formula; space group; system; functional; calculated bandgap [eV]; expt.
NiAu2; -; (001) film, about 13 Å thick, with Cu for the outermost Au; HSE06; 0.00; -
monoclinic TiTa2Nb2C4; Cm; -; HISS+SOC; 0.00; -
orthorhombic ZnTaNbN4; Imma; -; HSE06; 0.65; -
MgMnGe; P4/nmm; (100) surface, 5.7 Å film; LDA; 0.00; -
monoclinic Hf2CuGe; P2_1/m; -; HSE06; 0.00; -
cubic Cs2KNiF6; Fm-3m; (1 1 0)-oriented surface, 9.4 Å film; r2SCAN; 0.00; -
Ti3O4; Fmmm; -; HSE06; 0.00; -
rhombohedral FrICl2; R-3m; (10-10)-oriented surface, 10.9 Å film; r2SCAN; 2.51; -
tetragonal CePdAl3; -; -; MS-PBEl; 0.00; CePdAl3 (alloy, I4mm): band gap = 0 eV (metallic, no gap)
tetragonal ordered SrMg0.5Zn0.5; P4/mmm; (1 1 0)-oriented surface, 13.7 Å film; HSE06; 0.00; -
cubic TaGe; P2_13; (0 0 1)-oriented surface, 7.6 Å film; r2SCAN+SOC; 0.00; -
monoclinic Ca2RuSi2; C2/m; -; PBEsol; 0.00; -
orthorhombic strontium orthosilicate; Fddd; (0 1 0)-oriented surface, 10.2 Å film; HSE06; 3.93; -
trigonal platinum monoboride; P-3m1; (11-20)-oriented surface, 7.7 Å film; MGGAC; 0.00; -
Co2WSi2; I4/mmm; (100) surface, 3.5 Å film; PBEsol+SOC; 0.00; -
monoclinic Hf2Zr3BN4; C2/m; -; r2SCAN; 0.00; -
Nb4SiBi2; -; thin (100)-oriented layer, about 10 Å thick (on the ordered crystal's own axes), with Ta for the outermost Nb; r2SCAN; 0.00; -
cubic MgLaYAl; F-43m; (1 1 0)-oriented surface, 10.6 Å film; v2-sregTM; 0.00; -
In3NAsSb; Cm; -; MS-PBEl; 0.00; -
rhombohedral CaAg2Ga; R-3m; (10-10)-oriented surface, 5.2 Å film; r2SCAN+D3(BJ); 0.00; -
Pb4SnTe5; I4/mmm; -; r2SCAN+rVV10; 0.70; Pb0.8Sn0.2Te (alloy, Fm-3m): band gap = 0.21 eV (300 K, p-type, near-surface region, from extrapolation of capacitance curve, electrolyte capacitance-voltage)
Cd4SSe3; C2/m; -; HSE12s; 0.49; -
Ta2W3Mo2; -; thin (10-11)-oriented layer, about 11 Å thick (on the ordered crystal's own axes); r2SCAN; 0.00; -
tetragonal YRhAu2; I-4m2; -; HSE06; 0.00; -
tetragonal K2CdCl2Br2; I4/mmm; -; HSE06; 4.07; -
monoclinic Zr2NiS4; Cm; (0 1 0)-oriented surface, 5.5 Å film; HSE06; 0.87; -
orthorhombic HfVO4; Pmc2_1; -; LDA; 0.00; -
hexagonal Hf2CBi; P6_3/mmc; (11-20)-oriented surface, 8.5 Å film; HSE12s; 0.00; -
orthorhombic ordered Rb0.5Li0.5Br; Immm; (1 0 0)-oriented surface, 4.3 Å film; HSE06; 5.49; -
orthorhombic Cd4OS3; Pmn2_1; -; WC; 0.68; -
Sc4Ir3; R-3m; (0001) surface, 14.6 Å film; HSE12s; 0.00; -
Hf2Au3Cu; P4mm; (110) surface, 7.4 Å film; optB88-vdW; 0.00; -